DFT results

- CdAs2 (I4122), at 1.5 GPa: GGA-PBEsol (remark: without LO-TO splitting) top optical phonon 258 cm⁻¹
- ZrTaSnTe6 (P3m1): HSE06+D3(BJ) (remark: without LO-TO splitting) top optical phonon 248 cm⁻¹
- ordered In0.25Ga0.5Al0.25Sb (P-42m, tetragonal), +2% biaxial strain in the (001) plane, other dimensions held: GGA-PBEsol (remark: without LO-TO splitting) top optical phonon 289 cm⁻¹
- WAu2Ag (P4/mmm): PET-MAD-S 1.6 (machine-learned potential) (remark: without LO-TO splitting) top optical phonon 151 cm⁻¹
- SnSi3 (Imm2), +1.6% uniaxial strain along [001], other dimensions held: GFN1-xTB (tight binding) (remark: without LO-TO splitting) top optical phonon 446 cm⁻¹
- ordered Sn0.2Si0.8C (R3m, rhombohedral): r2SCAN meta-GGA (remark: without LO-TO splitting) top optical phonon 944 cm⁻¹
- MgCuAl intermetallic (Imma, orthorhombic), at 5 GPa: PET-OMAD-S (machine-learned potential) (remark: without LO-TO splitting) top optical phonon 469 cm⁻¹
- BaLaI5 (barium lanthanum iodide) (C2/c, monoclinic): PET-MAD-S 1.6 (machine-learned potential) (remark: without LO-TO splitting) top optical phonon 137 cm⁻¹
- Mo6RuAl intermetallic (Pm-3, cubic): GGA-PBEsol (remark: without LO-TO splitting) top optical phonon 341 cm⁻¹
- ZrSe3 (P21/m), +1% uniaxial strain along [010]: GFN1-xTB (tight binding) (remark: without LO-TO splitting) top optical phonon 244 cm⁻¹ [experiment: unstrained ZrSe3 (monoclinic quasi-1D ZrSe3, P21/m): highest zone-centre phonon = 300 cm⁻¹ (Raman scattering)]
- CaMnSn (P4/nmm): GGA-PBEsol (remark: not the ground state; without LO-TO splitting) top optical phonon 208 cm⁻¹
- Mg2Al2O5 (magnesium aluminum oxide) (Ima2, orthorhombic): GGA-PBEsol (remark: without LO-TO splitting) top optical phonon 816 cm⁻¹